Compound  Space group  System  Functional  Remark  Result  expt.
NaHS  P2₁/m, No. 11  -  DFT-HSE06  -  calculated smallest direct gap 4.465 eV  -
palladium phosphide PdP₂  C2/c, No. 15  -  DFT-r2SCAN  -  lowest optical phonon at the zone centre (negative if imaginary) 122.4 cm⁻¹  -
sodium lanthanum lead oxide NaLaPb₂O₆  I4̄2m, No. 121  on the lattice of NaLaSn2O6  rev-vdW-DF2  -  calculated smallest direct gap 0.393 eV  -
orthorhombic TaLaO₄  -  -3.6% biaxial strain in the (001) plane, other dimensions held  PBE0@PBE  -  calculated band gap 6.09 eV  -
fluorite-type ScH2  Fm-3m  -  DFT-PBEsol  without LO-TO splitting  highest zone-center phonon 1208 cm⁻¹  -
TiSO₅  Pnma, No. 62  +1.5% shear strain between [100] and [001]  DFT-HSE06  -  calculated band gap 3.62 eV  -
ReMoSe4  P-3m1  on the lattice of SnMoSe4  rev-vdW-DF2  -  mean distance to the nearest neighbour 2.569 Å; mean distance from the Re site to its 6 nearest neighbours 2.546 Å  -
lanthanum lutetium aluminum oxide LaLuAl₂O₆  P4/mmm, No. 123  -  PET-OMAD-S (machine-learned potential)  -  volume 10.4 Å³ per atom  -
copper gallium aluminum oxide CuGa₂Al₃O₈  Cm, No. 8  +1.12% shear strain between [001] and [010]  DFT-PBEsol  -  mean distance to the nearest neighbour 1.828 Å; shortest distance from Ga to its first shell of neighbours 1.802 Å; longest distance from Ga to its first shell of neighbours 1.890 Å  -
CdZnSnO4  Pmc21  at 4 GPa  DFT-PBE  -  longest distance from Cd to its first shell of neighbours 2.673 Å; change in volume -10.46 %  -
Sc₅BN₆  R32, No. 155  -  MACE-MPA-0 (machine-learned potential)  -  bulk modulus 155 GPa  -
titanium oxide TiO₂  Fd3̄m, No. 227  -  DFT (LDA)  -  lattice constant a 8.292 Å; density 1.861 g/cm³; mean distance to the nearest neighbour 1.795 Å  TiO2 (rutile, P42/mnm): density 4.2 g/cm³
AuCoSe2  Amm2  -  DFT-PBEsol  doubtful  magnetic moment 0.39 μB per atom  -
gallium indium antimonide GaInSb₂  P3m1, No. 156  -  DFT-r2SCAN  doubtful  shear modulus (Hill average) 18.13 GPa; Young's modulus (Hill average) 48.19 GPa; elastic constant C11 68.07 GPa; elastic constant C12 45.98 GPa; elastic constant C13 23.21 GPa; elastic constant C33 102.3 GPa  -
Mo₂Se₃Te  P3m1, No. 156  +1.2% biaxial strain in the (0001) plane  SevenNet-0+D3(BJ) (machine-learned potential)  -  volume 21.5 Å³ per atom  -
stishovite (SiO₂)  -  +0.75% shear strain between [110] and [001]  DFT-PBEsol  doubtful: differences from other cells or methods may come from unequal k-meshes, smearings or other settings; without LO-TO splitting  highest zone-center phonon 926 cm⁻¹  unstrained SiO2 (P42/mnm): highest zone-centre phonon 966.2 cm⁻¹ (Raman)